r2SCAN predicts that MgNiH$_3$ (No. 221) has a volume of 7 Å³ per atom. PET-MAD-S 1.6 (machine-learned potential) predicts that Ca2LaCu (P4mm) has a volume of 32 Å³ per atom. In experiments on TlGaSe2 (I4/mcm), the volume is 26.01 Å³/atom (diffraction). PBEsol0 gives thallium gallium diselenide (No. 140) a volume of 25 Å³ per atom. HSE06 gives Cs$_2$AgCoI$_4$Cl$_2$ (No. 12) a volume of 38 Å³ per atom. r2SCAN predicts that CoPtCu$_{12}$ (No. 148) (remark: not the ground state) has a volume of 12 Å³ per atom. r2SCAN gives SrMgAl4 (P6/mmm) a volume of 22 Å³ per atom. PBEsol predicts that Nb$_2$Cr$_3$Mo (No. 166) has a volume of 14 Å³ per atom. SevenNet-0 (machine-learned potential) gives Ir$_2$PdSi$_2$ (No. 127) a volume of 14 Å³ per atom. Measurements on WAlO4 (C2/m) find a volume of 9.78 Å³/atom (diffraction). r2SCAN gives WAlO$_4$ (No. 12) a volume of 10 Å³ per atom. PBEsol predicts that ZrCr$_6$Ge$_6$ (No. 191) has a volume of 14 Å³ per atom. PBEsol predicts that In$_4$B$_4$P$_2$Sb$_3$As$_3$ (No. 42) has a volume of 21 Å³ per atom. PET-OMat-S (machine-learned potential) predicts that Y2Ni3TlGe4 (P-4m2) has a volume of 18 Å³ per atom. MEAM (force field) gives MnFe$_2$Co$_3$ (No. 123) a volume of 12 Å³ per atom. r2SCAN gives TlMnVCl$_6$ (No. 149) a volume of 28 Å³ per atom. r2SCAN+D3(BJ) predicts that TaV$_3$Te$_8$ (No. 166) has a volume of 27 Å³ per atom. EAM (force field) predicts that Co$_2$PtNi$_9$ (No. 164) has a volume of 11 Å³ per atom. Experiment gives UMoC2 (Pnma) a volume of 12.54 Å³/atom (diffraction). PET-OMat-S (machine-learned potential) gives UMoC$_2$ (No. 62) a volume of 12 Å³ per atom. SevenNet-l3i5 (machine-learned potential) gives In$_5$N$_2$P$_3$ (No. 8) a volume of 21 Å³ per atom. HSE06 gives CdSbP (No. 5) a volume of 27 Å³ per atom. PBEsol predicts that Mg$_4$Se$_3$S (No. 215) has a volume of 25 Å³ per atom. PBEsol predicts that V$_2$Mo (No. 139) has a volume of 14 Å³ per atom. MACE-MPA-0 (machine-learned potential) gives MgZn5B2N6 (I4/mmm) a volume of 11 Å³ per atom. MACE-MPA-0 (machine-learned potential) gives Cu$_2$ZnHg$_3$B$_2$Se$_8$ (No. 5) a volume of 23 Å³ per atom. r2SCAN gives V$_2$Fe (No. 164) a volume of 12 Å³ per atom. MACE-MPA-0 (machine-learned potential) gives TiPd$_7$Cu$_4$ (No. 164) a volume of 14 Å³ per atom. r2SCAN predicts that Sc$_4$RuZn (No. 123) has a volume of 20 Å³ per atom. MACE-MPA-0 (machine-learned potential) predicts that Al2Se2Te (Immm) has a volume of 24 Å³ per atom. HSE06 gives WRu$_2$Ir (No. 63) a volume of 14 Å³ per atom. PBEsol predicts that Ti$_2$VTa$_2$C$_5$ (No. 8) has a volume of 10 Å³ per atom. HSE06 gives BaSrTe$_2$ (No. 160) a volume of 41 Å³ per atom. r2SCAN gives Cs2TeO4 (I4/mmm) a volume of 18 Å³ per atom. PBEsol gives CuAg$_2$TaSSe$_3$ (No. 8) a volume of 26 Å³ per atom.